First-principles data

Q: What does r2SCAN+rVV10 give for orthorhombic Li5BO4 (#63)?
A: The density is 2.31 g/cm³, the energy above competing phases is 45 meV/atom and the cohesive energy is 4.85 eV/atom.

Task: estimate the r2SCAN result for CuSi2O5 (Imma) (remark: the magnetic order is undecided).
Answer: largest atomic moment 0.71 μB, magnetisation 0.07 T and lead of parallel spins over the best other order 0.0 meV per magnetic atom

Task: estimate the r2SCAN+D4 result for trigonal SiNH6F2 (#147).
Answer: density 1.48 g/cm³ and energy above competing phases 248 meV/atom

Task: estimate the r2SCAN+rVV10 result for rhombohedral SnGa3Mn5Ti (#160).
Answer: largest atomic moment 3.66 μB, magnetisation 1.22 T, size of the spin polarisation at Fermi level 20 % and lead of parallel spins over the best other order 37 meV per magnetic atom

Task: estimate the r2SCAN result for rhombohedral Mn2MgCa2As2O2 (#166).
Answer: density 4.56 g/cm³, energy above competing phases 388 meV/atom, cohesive energy 4.14 eV/atom and states at Fermi level 0.16 per eV per atom

Q: What does PBE give for Heusler InAg2Tb (remark: 4f moments left out)?
A: The magnetic moment is 0.00 μB/atom.

Task: estimate the PBE result for cubic Cu3U3P4 (#220).
Answer: formation energy -0.35 eV/atom

Task: estimate the r2SCAN+rVV10 result for rhombohedral ZrIBr (#166).
Answer: computed least direct gap 0.99 eV

Task: estimate the r2SCAN+U result for HTB-FeF3.
Answer: density 3.15 g/cm³ and energy above competing phases 16 meV/atom
Measurements on FeF3 (D0_12, R-3c) find a density of 3.52 g/cm³.

Task: estimate the r2SCAN result for orthorhombic PdNiCo4 (#38).
Answer: magnetic moment 1.40 μB/atom

Task: estimate the r2SCAN result for Cr2WO6 (P-31m).
Answer: magnetic moment 0.00 μB/atom

Q: What does HSE06 give for monoclinic Hg2SO4 (#13)?
A: The computed band gap is 3.20 eV.

Task: estimate the r2SCAN result for cubic CdBa (#221).
Answer: magnetic moment 0.00 μB/atom

Q: What does PBE give for cubic SnBeV6 (#200)?
A: The largest atomic moment is 0.25 μB, the magnetisation is 0.23 T, the size of the spin polarisation at Fermi level is 14 % and the lead of parallel spins over the best other order is 5 meV per magnetic atom.

Q: What does HSE06 give for hexagonal LaHCl2 (#194)?
A: The energy above competing phases is -40 meV/atom.

Q: What does r2SCAN give for tetragonal MgBi2O6 (#136)?
A: The density is 7.81 g/cm³, the energy above competing phases is 14 meV/atom and the cohesive energy is 3.98 eV/atom.

Q: What does PBE give for Mg2OsH6 (Fm-3m)?
A: The density is 5.46 g/cm³, the energy above competing phases is -100 meV/atom and the cohesive energy is 3.10 eV/atom.

Q: What does r2SCAN give for rhombohedral MgRa2TeO6 (#166)?
A: The magnetic moment is 0.00 μB/atom.

Q: What does r2SCAN+rVV10 give for rhombohedral Y2Na2PoSe3 (#160)?
A: The volume is 27.2 Å³/atom.

Q: What does r2SCAN give for rhombohedral Cs3H2 (#155)?
A: The formation energy is -0.15 eV/atom.

Task: estimate the r2SCAN result for tetragonal MnCoSr2O6 (#139).
Answer: density 5.67 g/cm³, energy above competing phases 76 meV/atom, cohesive energy 5.11 eV/atom and states at Fermi level 0.24 per eV per atom

Q: What does PBE give for orthorhombic ReRb3O2N2 (#31)?
A: The computed least direct gap is 2.04 eV.

Task: estimate the PBEsol with the coupling to phonons result for trigonal PaCa2Si6 (#164).
Answer: Sommerfeld coefficient γ 24.04 mJ/(mol K²)

Q: What does DD-r2SCANH with spin-orbit coupling give for rhombohedral Au3Cs3Sb2 (#166)?
A: The computed band gap is 1.91 eV.

Q: What does PBE give for orthorhombic perovskite TaCaO2N?
A: The formation energy is -2.34 eV/atom.

Q: What does r2SCAN give for hexagonal Rb2O2 (#189)?
A: The shear modulus is 12 GPa and the Young's modulus is 33 GPa.

Q: What does LDA give for orthorhombic Ir2Si (#62) (compare: mixture)?
A: The computed band gap in LDA is 0.00 eV.

Q: What does r2SCAN give for hexagonal TaPtS2 (#194)?
A: The formation energy is -0.83 eV/atom.

Task: estimate the PBE result for orthorhombic KF·2H2O (#26).
Answer: formation energy -1.46 eV/atom
Experimentally, KF·2H2O (Pmc21) has a formation enthalpy of -277 kcal/mol for KF(H2O)2 (298 K).

Task: estimate the HSE06 result for hexagonal SiO2 (#194).
Answer: computed least direct gap 7.30 eV
Measurements on SiO2 (P42/mnm) find an optical gap of 8.75 eV (single crystal, 290 K, optical absorption threshold).

Q: What does r2SCAN+rVV10 give for orthorhombic Ni2MnN (#57)?
A: The volume is 10.0 Å³/atom.

Task: estimate the HSE06 result for rhombohedral Pt3CoTlO8 (#166).
Answer: computed band gap 3.31 eV